Computed values

monoclinic BaSrPtO3 (space group C2/m) by r²SCAN+rVV10 => hole effective mass m_h* harmonically averaged over directions 1.637 m_e
tetragonal Ca3PbS4 (space group P4/mmm) by DFT-PBEsol => conduction-band effective mass 0.18 m_e
rhombohedral YCuS2 (space group R-3m) by DFT-PBEsol => formation energy -1.3 eV per atom
monoclinic Bi2Sb2S2TeSe3 (space group Cm) by rVV10 => bulk elastic modulus 36 GPa
orthorhombic NbPt (space group Pmma), +1.6% uniaxial strain along [001] by DFT-HSE06 => atomic volume 16 A^3/atom
triclinic Zn4SeS3Br4 (space group P1) by r²SCAN+D3(BJ) => hole effective mass m_h* harmonically averaged over directions 0.963 m_e
monoclinic ordered AlP0.5Sb0.5 (space group Cm) by evGW0@r²SCAN => theoretical E_g (direct) 1.776 eV
trigonal NaInTiF6 (space group P312) by PET-MAD-S 1.6 (machine-learned potential) => elastic stiffness c44 9.56 GPa, polycrystalline Poisson's ratio ν (Hill average) 0.367, aggregate compressional wave velocity V_P 3.382 km/s, polycrystalline transverse sound velocity 1.551 km/s, Θ_D (elastic) 202.0 K
tetragonal ordered W0.5Mo0.5Pt (space group P4/mmm) by DFT-PBEsol => bulk elastic modulus 313 GPa
BaPdBiO6 (space group P312) by DFT-r2SCAN => formation energy -1.2 eV per atom
rhombohedral ordered Ba0.5Ca0.5Se (space group R-3m) by DFT-HSE06 => theoretical E_g (direct) 3.373 eV
tetragonal KCsLiVTe4 (space group I-4) by DFT-HSE06 => formation energy -0.8 eV per atom
orthorhombic Ge2N2O (space group Imm2), +1.6% biaxial strain in the (001) plane by DFT-r2SCAN => E_strained − E_unstrained 4.582 meV atom⁻¹, ⟨σ_∥⟩ (tension positive) 3.534 GPa
rhombohedral Ag2SrSnCl6 (space group R3) by DFT-r2SCAN => crystal density 3.803 g/cc, mean NN distance 2.716 Å, a-axis lattice constant 7.152 Å, lattice constant c 18.77 Å, ⟨d⟩ from the Sr site to its 6 NNs 2.915 Å
cubic Cu3AsS4 (space group P-43m) by PET-OMat-S (machine-learned potential) => formation energy -0.2 eV per atom; vs experimental value: Cu3AsS4 (Pmn21): formation enthalpy -172.2 kJ/mol (powder, 298 K, EMF)
hexagonal WPd3 (space group P63/mmc) by HSEsol => bulk elastic modulus 267 GPa
monoclinic ZrPbTeSe6 (space group Cm) by DFT-PBEsol => highest Γ-point phonon frequency of the simulation cell 221.6 cm^-1
Ba2PdO3 (space group Immm) by PET-MAD-S 1.6 (machine-learned potential) => highest Γ-point phonon frequency of the simulation cell 599.8 cm^-1
trigonal ordered WS1.5Te0.5 (space group P3m1), -1% uniaxial strain along [11-20] by rVV10 => lowest zone-center optical phonon frequency (negative if imaginary) 23.06 cm^-1
2H-tin disulfide (space group P-3m1) by r²SCAN+rVV10 => atomic volume 23 A^3/atom
monoclinic Ga2Al4N3As3 (space group Cm) by TM => electronic density of states near the Fermi level (within about 0.4 eV) 0.067 states/eV per atom
Pb5SnTe6 (space group C2/m), +2.25% biaxial strain in the (100) plane by DFT-PBEsol => theoretical E_g (direct) 0.301 eV
Na2InGaH4 (space group Amm2), +2.4% uniaxial strain along [001], other dimensions held by DFT-r2SCAN => lowest zone-center optical phonon frequency (negative if imaginary) -45.67 cm^-1
cubic ordered ZnSe0.75S0.25 (space group P-43m) by DFT-r2SCAN => average lattice thermal conductivity at room temperature 16.84 W/m-K, mean κ_lat of the monoisotopic crystal at room temperature 17.55 W/m-K